Simulation summary

CoRh2Ir9 (P4/mmm); r2SCAN; logarithmic derivative of the magnetic moment with respect to volume: 1.59; B: 341 GPa
Sc3FeAl3Ge2 (P-62m); r2SCAN; logarithmic derivative of the magnetic moment with respect to volume: 2.98; B: 103 GPa
Ag2PO4 (Fddd); r2SCAN; logarithmic derivative of the magnetic moment with respect to volume: 0.01; B: 74.9 GPa
Y3Al4 (Immm); r2SCAN; logarithmic derivative of the magnetic moment with respect to volume: -0.53; B: 65.0 GPa
Sc3MnIr4 (P4/mmm); r2SCAN; logarithmic derivative of the magnetic moment with respect to volume: 0.40; B: 185 GPa
La8ScIn2 (Immm); r2SCAN; logarithmic derivative of the magnetic moment with respect to volume: 3.11; B: 34.5 GPa
Sr3CeFe2O9 (P-3m1); r²SCAN+U; logarithmic derivative of the magnetic moment with respect to volume: 0.31; B: 135 GPa
La4InBi (C2/c); r2SCAN; logarithmic derivative of the magnetic moment with respect to volume: 4.31; B: 37.4 GPa
Ba3Sr2Ca (Cmmm); r2SCAN; logarithmic derivative of the magnetic moment with respect to volume: 0.10; B: 9.8 GPa
AgTcF6 (R-3); r2SCAN; logarithmic derivative of the magnetic moment with respect to volume: -0.28; B: 20.5 GPa
Sc3MnGa3 (C2/m); r2SCAN; logarithmic derivative of the magnetic moment with respect to volume: 0.61; B: 83.1 GPa
Ti5S8 (Pm); r²SCAN+rVV10; logarithmic derivative of the magnetic moment with respect to volume: 3.57; B: 49.3 GPa
Hf2CoNiIr2Al2 (P-4m2); r2SCAN; logarithmic derivative of the magnetic moment with respect to volume: 1.05; B: 199 GPa
Mn2Rh5SiB2 (P4/mbm); r2SCAN; logarithmic derivative of the magnetic moment with respect to volume: 0.32; B: 233 GPa
CeMgSn (Pnma); r2SCAN; logarithmic derivative of the magnetic moment with respect to volume: 0.20; B: 52.6 GPa
Sc12HfAl3 (P4/mmm); r2SCAN; logarithmic derivative of the magnetic moment with respect to volume: 2.04; B: 64.7 GPa
MnCo6Al5 (Cmmm); r2SCAN; logarithmic derivative of the magnetic moment with respect to volume: 1.73; B: 178 GPa
CaCo6As4 (P-6m2); r2SCAN; logarithmic derivative of the magnetic moment with respect to volume: 4.24; B: 135 GPa
Mn2Fe3 (P4/mmm); r2SCAN; logarithmic derivative of the magnetic moment with respect to volume: 0.69; B: 114 GPa; vs expt.: Mn2Fe3 (alloy, Fm-3m): bulk modulus 123 GPa (293 K, ultrasonic pulse-echo overlap)
Ba3Ag (P4/mmm); r2SCAN; logarithmic derivative of the magnetic moment with respect to volume: 1.87; B: 13.4 GPa
Gd2Zn17 (R-3m); r2SCAN; logarithmic derivative of the magnetic moment with respect to volume: 0.05; B: 93.8 GPa
Sc5Co4Sn (P4/mmm); r2SCAN; logarithmic derivative of the magnetic moment with respect to volume: 1.65; B: 92.9 GPa
CuPdPt2O6 (Cmmm); r2SCAN; logarithmic derivative of the magnetic moment with respect to volume: -0.26; B: 214 GPa
Zr6FeSi2 (P-62m); r2SCAN; logarithmic derivative of the magnetic moment with respect to volume: 5.94; B: 103 GPa
CoRh4Pt5 (Pmmm); r2SCAN; logarithmic derivative of the magnetic moment with respect to volume: 4.60; B: 249 GPa
FeRh5Ga4 (P4/mmm); r2SCAN; logarithmic derivative of the magnetic moment with respect to volume: 0.42; B: 212 GPa
Bi2MgMnO6 (P21/c); r²SCAN+U; logarithmic derivative of the magnetic moment with respect to volume: 0.44; B: 109 GPa
V6MnFe5 (Immm); r2SCAN; logarithmic derivative of the magnetic moment with respect to volume: 1.97; B: 112 GPa
LiSc3I8 (R-3m); r²SCAN+rVV10; logarithmic derivative of the magnetic moment with respect to volume: 0.08; B: 16.9 GPa
CaCuF4 (Pnc2); r2SCAN; logarithmic derivative of the magnetic moment with respect to volume: 0.01; B: 74.4 GPa
W2CrB2 (P4/mbm); r2SCAN; logarithmic derivative of the magnetic moment with respect to volume: 12.7; B: 329 GPa
Sr2MnRhO6 (I4/m); r²SCAN+U; logarithmic derivative of the magnetic moment with respect to volume: 1.18; B: 171 GPa